crystal & space group & case & method & remark & result & lab value \\
\hline
In₂AlPAs₂(010) surface & Cm & 4.1 Å slab & LDA & - & surface energy 0.64 J/m² & - \\
VTaNbC₃ & P3m1 & Cᵢ[0], 24-site supercell, all Δμ = 0 relative to the elemental phases & LDA & doubtful: it includes the strain energy of another functional's geometry & defect formation energy 2.85 eV & - \\
wurtzite gallium arsenide(10-10) surface & - & 7.0 Å slab & PBE & - & ionization potential 4.97 eV & GaAs (F-43m): ionisation energy = 5.5 eV (photoemission threshold) \\
PtSeTe & P3m1 & two-dimensional structure, 5 layers thick & PBEsol & - & density of states within about 0.2 eV of the Fermi level 0.321 states/eV per atom & - \\
In₂AlAsSb₂ & Cm & Ge_Al, 1 in every 5 substituted & LDA & - & lattice constant a 7.569 Å; lattice constant b 13.14 Å; lattice constant c 4.429 Å; mean distance from the doped site to its 4 nearest neighbours 2.639 Å; change in volume per atom 0.618 % & - \\
GeSi₅N₈ & I-4 & B_Si (site 2 of 2), 1 in every 10 substituted & revTPSS & doubtful: it includes the strain energy of another functional's geometry & substitution energy 3.03 eV & - \\
WGeSi & I4mm & - & optB88-vdW & - & density of states within about 0.2 eV of the Fermi level 0.180 states/eV per atom; mean Fermi velocity 4.564 10⁵ m/s; shear modulus (Hill average) 146.1 GPa; Young's modulus (Hill average) 347.4 GPa; elastic constant C11 346.2 GPa; elastic constant C12 117.8 GPa & - \\
TlSe-type thallium indium disulfide(100) surface & - & 7.7 Å slab & HSE06@PBE & - & electron affinity 4.61 eV & - \\
ZrPtS₄ & P3m1 & Bi_Zr, 1 in every 4 substituted & r²SCAN+rVV10 & doubtful: it includes the strain energy of another functional's geometry & substitution energy 5.64 eV & - \\
FePd₃ & Pmmm & - & r²SCAN & - & net moment 1.05 μB per atom & FePd3 (Pm-3m): net moment = 1.1 μB/atom (reduced to 0 K, by magnetic induction measurements) \\
zirconia & - & (010) thin film, thickness ~8 Å, Hf replacing the outermost Zr atoms & HSE06@PBE & - & calculated smallest direct gap 3.494 eV & - \\
FeNiB(010) surface & Ima2 & 5.0 Å slab & r²SCAN & - & work function 3.83 eV & - \\
Bi2Te3 & R-3m & sheet, 1 layer & PBE+D3(BJ) & - & energy of formation -0.14 eV per atom & - \\
wurtzite zinc selenide(11-20) surface & - & 6.0 Å slab & PBEsol & - & electron affinity 3.60 eV & ZnSe (cubic, F-43m): electron affinity = 4.09 eV \\
AlGa2N3 & Imm2 & (100) surface, 7.9 Å film & r²SCAN & - & mean distance to the nearest neighbour 1.864 Å; distance between the film's outermost nuclei 6.352 Å; shortest distance between two atoms 1.786 Å & - \\
ZrTi₂N₂O(110) surface & I4mm & 8.7 Å slab & PBE+U & doubtful: it includes the strain energy of another functional's geometry & surface energy 0.95 J/m² & - \\
InGaSe₂ & Cm & two-dimensional structure, 2 layers thick & LDA & doubtful & ionization potential 5.75 eV & - \\
AuCu₂ & P-3m1 & - & PBE & - & lattice constant a 2.782 Å; lattice constant c 6.429 Å & - \\
NiCuAl(110) surface & Imm2 & 10.5 Å slab & PBEsol & doubtful: it includes the strain energy of another functional's geometry & surface energy 1.66 J/m² & - \\
Mg3ZnO4 & P4/mmm & (110) surface, 10.7 Å film & PBE & - & ionization potential 4.86 eV & - \\
Cd₃SeTe₂(11-20) surface & P3m1 & 9.2 Å slab & revPBE+D3 & - & electron affinity 3.91 eV & - \\
chalcopyrite magnesium silicon phosphide & - & - & HSE06@PBE & - & calculated widest gap near the Fermi level 1.931 eV; calculated gap between filled and empty levels 1.931 eV & band gap = 2.34 eV (chalcopyrite, UV-vis-NIR transmittance) \\
MoPt2-type VNi₂(001) surface & - & 11.3 Å slab & optB86b-vdW & - & work function 5.09 eV & - \\
graphite (carbon) & P6₃/mmc & V_C[0] (site 2 of 2), 48-site supercell, all Δμ = 0 relative to the elemental phases & CHGNet 0.3.0 (machine-learned potential) & doubtful: it includes the strain energy of another functional's geometry & defect formation energy 6.33 eV & - \\